PET-OMat-S (machine-learned potential) run on Zn2PdPt3Si4 in C2 finished: GH = 52.52 GPa, polycrystalline Young's modulus (Hill) = 139.6 GPa, highest zone-center phonon frequency of the computed cell = 415.8 1/cm, alloy formation enthalpy from the C2/m parent compounds ZnPt2Si2 and ZnPd2Si2 = -5.496 meV/atom, VRH Poisson's ratio = 0.329, speed of sound (longitudinal, polycrystalline) = 4.662 km s⁻¹
PET-OMat-S+D3(BJ) (machine-learned potential) run on trigonal In3Ga3S3Te2Se in P31m finished: GH = 14.79 GPa, polycrystalline Young's modulus (Hill) = 37.89 GPa, highest zone-center phonon frequency of the computed cell = 271.5 1/cm, alloy formation enthalpy from the P3m1 parent compounds InGaSSe and InGaSTe = -0.733 meV/atom, VRH Poisson's ratio = 0.281
PET-OMat-S (machine-learned potential) run on Ba2FeO3 in Immm finished: GH = 36.53 GPa, polycrystalline Young's modulus (Hill) = 94.08 GPa, VRH Poisson's ratio = 0.288, speed of sound (longitudinal, polycrystalline) = 4.617 km s⁻¹, transverse wave speed cT in a polycrystalline solid = 2.520 km s⁻¹, elastic Debye temperature θD = 318.0 K
PET-OMat-S (machine-learned potential) run on monoclinic CuSc2CrO6 in C2/m (remark: doubtful: it relaxed to a cell whose proportions differ from the given one's by over 8%) finished: GH = 41.06 GPa, polycrystalline Young's modulus (Hill) = 110.9 GPa, highest zone-center phonon frequency of the computed cell = 662.4 1/cm, VRH Poisson's ratio = 0.350, speed of sound (longitudinal, polycrystalline) = 6.311 km s⁻¹, transverse wave speed cT in a polycrystalline solid = 3.028 km s⁻¹
LDA run on zinc-blende beryllium selenide in F-43m finished: GH = 56.16 GPa, polycrystalline Young's modulus (Hill) = 137.7 GPa, elastic stiffness constant C11 = 137.4 GPa, elastic stiffness constant C12 = 56.96 GPa, elastic stiffness constant C44 = 70.22 GPa, highest zone-center phonon frequency of the computed cell = 620.3 1/cm
MACE-MPA-0 (machine-learned potential) run on rhombohedral TcAgF6 in R-3 finished: GH = 4.43 GPa, polycrystalline Young's modulus (Hill) = 11.47 GPa, elastic stiffness constant C11 = 17.50 GPa, elastic stiffness constant C12 = 2.13 GPa, elastic stiffness constant C13 = 6.97 GPa, elastic stiffness constant C33 = 17.07 GPa
PET-OMat-S+D3(BJ) (machine-learned potential) run on hexagonal MgBe3Se4 in P6_3mc finished: GH = 32.43 GPa, polycrystalline Young's modulus (Hill) = 84.22 GPa, elastic stiffness constant C11 = 111.8 GPa, elastic stiffness constant C12 = 49.12 GPa, elastic stiffness constant C13 = 41.80 GPa, elastic stiffness constant C33 = 138.6 GPa
PET-MAD-S 1.6 (machine-learned potential) run on monoclinic LuNbSe4 in P2/c finished: GH = 27.48 GPa, polycrystalline Young's modulus (Hill) = 72.91 GPa, highest zone-center phonon frequency of the computed cell = 291.2 1/cm, VRH Poisson's ratio = 0.327, speed of sound (longitudinal, polycrystalline) = 4.013 km s⁻¹, transverse wave speed cT in a polycrystalline solid = 2.036 km s⁻¹
PET-OMat-S (machine-learned potential) run on tetragonal WRuCu2 in I-4m2 finished: GH = 71.18 GPa, polycrystalline Young's modulus (Hill) = 193.6 GPa, elastic stiffness constant C11 = 266.9 GPa, elastic stiffness constant C12 = 225.8 GPa, elastic stiffness constant C13 = 183.4 GPa, elastic stiffness constant C33 = 358.4 GPa
PET-OMAD-S (machine-learned potential) run on triclinic KCdSbBr3Cl3 in P1 finished: GH = 4.67 GPa, polycrystalline Young's modulus (Hill) = 12.51 GPa, highest zone-center phonon frequency of the computed cell = 221.7 1/cm, alloy formation enthalpy from the P312 parent compounds KCdSbCl6 and KCdSbBr6 = -0.372 meV/atom, VRH Poisson's ratio = 0.339, speed of sound (longitudinal, polycrystalline) = 2.333 km s⁻¹
MACE-MPA-0 (machine-learned potential) run on monoclinic BaSiP2O8 in C2/m finished: GH = 54.26 GPa, polycrystalline Young's modulus (Hill) = 132.8 GPa, VRH Poisson's ratio = 0.224, speed of sound (longitudinal, polycrystalline) = 6.356 km s⁻¹, transverse wave speed cT in a polycrystalline solid = 3.792 km s⁻¹, elastic Debye temperature θD = 531.0 K
PET-OMat-S (machine-learned potential) run on LaIr3Rh2 in P6/mmm finished: GH = 70.38 GPa, polycrystalline Young's modulus (Hill) = 188.4 GPa, elastic stiffness constant C11 = 269.4 GPa, elastic stiffness constant C12 = 149.2 GPa, elastic stiffness constant C13 = 142.5 GPa, elastic stiffness constant C33 = 354.3 GPa
r2SCAN run on wakefieldite (yttrium orthovanadate) finished: GH = 53.35 GPa, polycrystalline Young's modulus (Hill) = 142.1 GPa, elastic stiffness constant C11 = 254.4 GPa, elastic stiffness constant C12 = 50.46 GPa, elastic stiffness constant C13 = 88.60 GPa, elastic stiffness constant C33 = 318.8 GPa; vs expt.: Young's modulus = 133 GPa, C11 = 244.5 GPa (zircon, 300 K, ultrasonic), C12 = 48.9 GPa, C13 = 81.2 GPa, C33 = 313.7 GPa (zircon, 300 K, ultrasonic)
r2SCAN run on orthorhombic SiO2 (silica) in C222_1, at p = 4 GPa finished: GH = 22.14 GPa, polycrystalline Young's modulus (Hill) = 56.37 GPa, VRH Poisson's ratio = 0.273, speed of sound (longitudinal, polycrystalline) = 5.249 km s⁻¹, transverse wave speed cT in a polycrystalline solid = 2.934 km s⁻¹; vs expt.: SiO2 (amorphous) at ambient pressure: Poisson's ratio = 0.17, longitudinal speed of sound = 5968 m/s, or 5.968 km/s (293 K, fused silica), transverse speed of sound = 3764 m/s (293 K, fused silica); SiO2 (amorphous, fused quartz) at ambient pressure: shear modulus = 31 GPa (293 K); SiO2 (amorphous, fused silica) at ambient pressure: Young's modulus = 72 GPa (298 K)
PET-MAD-S 1.6 (machine-learned potential) run on YScRuAg in P4mm finished: GH = 39.15 GPa, polycrystalline Young's modulus (Hill) = 101.7 GPa, elastic stiffness constant C11 = 177.6 GPa, elastic stiffness constant C12 = 27.40 GPa, elastic stiffness constant C13 = 60.03 GPa, elastic stiffness constant C33 = 113.1 GPa
PET-OMAD-S (machine-learned potential) run on orthorhombic ordered Ge0.25Si0.75 in Cmcm finished: GH = 47.90 GPa, polycrystalline Young's modulus (Hill) = 120.3 GPa, VRH Poisson's ratio = 0.256, calculated Vickers hardness (empirical relation) = 7.233 GPa, speed of sound (longitudinal, polycrystalline) = 6.797 km s⁻¹, transverse wave speed cT in a polycrystalline solid = 3.892 km s⁻¹
PET-OMAD-S (machine-learned potential) run on BaCu2O2 in I41/amd finished: GH = 20.07 GPa, polycrystalline Young's modulus (Hill) = 55.25 GPa, elastic stiffness constant C11 = 107.2 GPa, elastic stiffness constant C12 = 41.61 GPa, elastic stiffness constant C13 = 56.74 GPa, elastic stiffness constant C33 = 168.5 GPa
MACE-MPA-0 (machine-learned potential) run on rhombohedral LaBiFeAlO6 in R3 (remark: not the ground state) finished: GH = 65.67 GPa, polycrystalline Young's modulus (Hill) = 169.8 GPa, elastic stiffness constant C11 = 250.1 GPa, elastic stiffness constant C12 = 122.2 GPa, elastic stiffness constant C13 = 68.33 GPa, elastic stiffness constant C33 = 225.8 GPa
r2SCAN run on hexagonal-diamond Ge in P63/mmc finished: GH = 54.64 GPa, polycrystalline Young's modulus (Hill) = 130.6 GPa, elastic stiffness constant C11 = 152.9 GPa, elastic stiffness constant C12 = 37.78 GPa, elastic stiffness constant C13 = 21.83 GPa, elastic stiffness constant C33 = 173.6 GPa; vs expt.: Ge (Fd-3m): shear modulus = 54.5 GPa (isotropic aggregate from single-crystal elastic data), Young's modulus = 138 GPa
PBEsol run on trigonal CdSnTeO6 in P312 finished: GH = 46.76 GPa, polycrystalline Young's modulus (Hill) = 123.9 GPa, elastic stiffness constant C11 = 253.1 GPa, elastic stiffness constant C12 = 131.8 GPa, elastic stiffness constant C13 = 67.60 GPa
MACE-MPA-0 (machine-learned potential) run on orthorhombic Ta5WLi4 in Cmmm (remark: doubtful: it relaxed to a cell whose proportions differ from the given one's by over 8%) finished: GH = 18.53 GPa, polycrystalline Young's modulus (Hill) = 48.07 GPa, highest zone-center phonon frequency of the computed cell = 339.3 1/cm, VRH Poisson's ratio = 0.297, speed of sound (longitudinal, polycrystalline) = 2.483 km s⁻¹, transverse wave speed cT in a polycrystalline solid = 1.335 km s⁻¹
PBEsol run on monoclinic Na4LiInO4 in C2 finished: GH = 19.46 GPa, polycrystalline Young's modulus (Hill) = 52.02 GPa, highest zone-center phonon frequency of the computed cell = 508.3 1/cm, alloy formation enthalpy from the C2/m parent compounds Li5InO4 and Na5InO4 = 29.85 meV/atom, VRH Poisson's ratio = 0.337, speed of sound (longitudinal, polycrystalline) = 4.975 km s⁻¹
EAM (force field) run on W5TaAl2 in P-4m2 finished: GH = 109.3 GPa, polycrystalline Young's modulus (Hill) = 287.9 GPa, elastic stiffness constant C11 = 456.7 GPa, elastic stiffness constant C12 = 158.6 GPa, elastic stiffness constant C13 = 162.7 GPa, elastic stiffness constant C33 = 480.2 GPa
PET-OMat-S (machine-learned potential) run on orthorhombic HfVGe2 in Imm2 finished: GH = 33.58 GPa, polycrystalline Young's modulus (Hill) = 91.71 GPa, VRH Poisson's ratio = 0.365, speed of sound (longitudinal, polycrystalline) = 4.301 km s⁻¹, transverse wave speed cT in a polycrystalline solid = 1.981 km s⁻¹, elastic Debye temperature θD = 252.7 K